According to HSE06@PBE, KZn2BO3Cl2 [R32] (-1.6% biaxial strain in the (0001) plane) has a computed bandgap energy of 5.65 eV. In experiments on unstrained KZn2BO3Cl2 (R32), the optical gap is 6.42 eV (UV absorption edge).
At the B3LYP level, HfO6Si2 [#5] shows a computed bandgap energy of 7.12 eV.
At the PBE level, ordered SnZr0.5Ti0.5O3 [#38] (+0.75% (001) biaxial strain) shows a computed bandgap energy of 2.11 eV.
At the mBJ level, ordered In0.5Ga0.5Te [#23] (at 2 GPa) shows a computed bandgap energy of 0.00 eV.
At the optB88-vdW level, IrMgP2 [#160] shows a computed bandgap energy of 0.00 eV.
At the PBEsol level, C3MoN3Nb5 [#156] (+1.5% (0001) biaxial strain) shows a computed bandgap energy of 0.00 eV.
At the PBE0 level, ordered MoS0.5Se0.5Te [#156] (remark: doubtful) shows a computed bandgap energy of 1.12 eV.
According to GW (G₀W₀@PBE), cubic perovskite O3SrTi has a computed bandgap energy of 3.42 eV. Measurements on it find a band gap of 3.25 eV (perovskite, indirect).
At the PBE0@PBE level, WMoO6 [Imma] (+1.5% uniaxial strain along [010]) shows a computed bandgap energy of 2.39 eV.
According to r2SCAN+rVV10, MgCNi3 [Pm-3m] has a computed bandgap energy of 0.00 eV. Measurements on MgCNi3 (Pm-3m) find a band gap of 0 eV (perovskite, a metal, no gap).
At the r²SCAN level, NbO2 [#88] shows a computed bandgap energy of 0.52 eV. As measured, NbO2 (distorted rutile (tetragonal), I41/a) has a band gap of 0.76 eV (film, 300 K, spectroscopic ellipsometry and absorption spectroscopy).
At the PBE+D3(BJ) level, ordered W0.5Mo0.5S1.5Se0.5 [#8] (-1% (100) biaxial strain) shows a computed bandgap energy of 0.78 eV.